Computed values

Formula & Space group & Case & Method & Remark & Result & measured \\
\hline
Hg$_{2}$MnReO$_{6}$ (mercury manganese rhenium oxide) & Fm$\bar{3}$m, no. 225 & - & HSE06 hybrid DFT & not the ground state & net spin moment 0.40 Bohr magnetons per atom & - \\
LaRhGe$_{3}$ (lanthanum rhodium germanide) & Fmm2, no. 42 & at a (110) biaxial strain of +1.2%, indices referred to the ordered structure's axes & optB88-vdW & - & N(E) within ~0.4 eV of E$_{F}$ 0.315 states/eV per atom & - \\
monoclinic zinc tungstate & - & - & DFT (PBEsol) & - & shortest interatomic distance 1.805 angstrom & - \\
K$_{2}$As$_{2}$SnS$_{6}$ & P$\bar{3}$, no. 147 & neutral K vacancy, supercell size: 33 atoms & HSE06 hybrid DFT & - & calculated max. energy gap near E$_{F}$ 1.589 eV; calculated ε(lowest unoccupied) − ε(highest occupied) 0.000 eV; net μ$_{spin}$ per cell 1 Bohr magnetons; max. atomic spin moment m$_{s}$ 0.046 Bohr magnetons & undoped K2As2SnS6 (P-3): band gap = 1.89 eV (powder, diffuse reflectance) \\
CoNi2Si6 & Immm & - & DFT (PBE) & - & N(E) within ~0.4 eV of E$_{F}$ 0.193 states/eV per atom & - \\
TiMoN2 & P-3m1 & (10-10) surface, 4.9 Å film & DFT-LDA & - & surface formation energy 2.33 J m-2 & - \\
BaSrRu2O6 & Amm2 & N substituting for O (site 2 of 4), 1 in 18 & DFT (PBE) & - & substitution energy E$_{sub}$ 2.09 eV & - \\
Sr$_{2}$TiSnO$_{6}$ (strontium titanium tin oxide) & P4/mbm, no. 127 & (100) facet, slab thickness = 8.5 Å & r2SCAN meta-GGA & - & calculated direct band gap 2.831 eV & - \\
VMo3N4 & P-3m1 & neutral Mo vacancy (site 1 of 2), 32-atom cell & vdW-DF & - & N(E) within ~0.4 eV of E$_{F}$ 0.457 states/eV per atom & - \\
Mo₃ReS₈ & Pmm2 & neutral sulfur monovacancy (site 3 of 4), 24-atom cell, from the pure elements & PET-OMat-S (machine-learned potential) & doubtful: it includes the strain energy of another functional's geometry & defect formation enthalpy ΔH$_{f}$ 2.60 eV & - \\
In$_{6}$Se$_{3}$TeS$_{2}$ & Cm, no. 8 & - & PBE+D3(BJ) & - & formation energy -0.48 eV atom⁻¹ & - \\
ScAlN$_{2}$ (scandium aluminum nitride) & P$\bar{4}$m2, no. 115 & - & DFT (PBEsol) & doubtful: it includes the strain energy of another functional's geometry & alloy formation enthalpy from the F$\bar{4}$3m parent compounds AlN and ScN 101.2 meV/atom & - \\
Cu$_{2}$O (copper(I) oxide) & Pn$\bar{3}$m, no. 224 & F-on-O substitution, 25% F doping & DFT (PBE) & - & ⟨d⟩ from the doped site to its 4 NNs 2.245 angstrom; relative variation of the volume per atom -2.905 % & - \\
Li2TiSiO5 & P4/nmm & neutral Si vacancy, 36-atom cell, from the pure elements & DFT (PBEsol) & - & defect formation enthalpy ΔH$_{f}$ 14.98 eV & - \\
intermetallic RhAl$_{2}$ & Fm$\bar{3}$m, no. 225 & Si-on-Al substitution, 1/16 substitution & revTPSS & doubtful: it includes the strain energy of another functional's geometry & substitution energy E$_{sub}$ -0.12 eV & - \\
LaYO$_{3}$ (lanthanum yttrium oxide) & P1, no. 1 & - & HSE06@PBE & - & calculated max. energy gap near E$_{F}$ 5.255 eV; calculated ε(lowest unoccupied) − ε(highest occupied) 5.255 eV & - \\
Sn & - & (001) film, about 9 Å thick, with Bi for the outermost Sn & r2SCAN meta-GGA & - & N(E) within ~0.2 eV of E$_{F}$ 0.518 states/eV per atom & - \\
WMoSe$_{4}$ (tungsten molybdenum selenide) & Pmma, no. 51 & isolated sheet, thickness of 2 layers & rev-vdW-DF2 & - & hole effective mass (harmonic mean over directions) 1.475 mₑ & - \\
Ag & Fm-3m & (111) surface, 11.7 Å film & WC & - & N(E) within ~0.2 eV of E$_{F}$ 0.277 states/eV per atom & - \\
Hf3Ti2Ga3 & P63/mcm & neutral Ti-on-Ga antisite, 32-atom cell & AM05 & doubtful: the average over energy may be far from the value at the Fermi level itself, and can even change the other way & N(E) within ~0.4 eV of E$_{F}$ 0.907 states/eV per atom & - \\
InN (indium(III) nitride) & - & (10$\bar{1}$0) facet, slab thickness = 12.3 Å & DFT (PBEsol) & - & surface formation energy 1.36 J m-2 & - \\
Nb$_{2}$AsP & Imm2, no. 44 & (100) facet, slab thickness = 6.7 Å & PW91 & - & workfunction 4.38 eV & - \\
α-As2Te3 & C2/m & (100) surface, 7.0 Å film & HSE06@PBE & - & calculated direct band gap 1.188 eV & bulk As2Te3 (C2/m): band gap = 1.0 eV (298 K) \\
PtKCsCl$_{3}$Br$_{3}$ & R3m, no. 160 & (11$\bar{2}$0) facet, slab thickness = 3.7 Å & PET-OMAD-S (machine-learned potential) & - & surface formation energy 0.09 J m-2 & - \\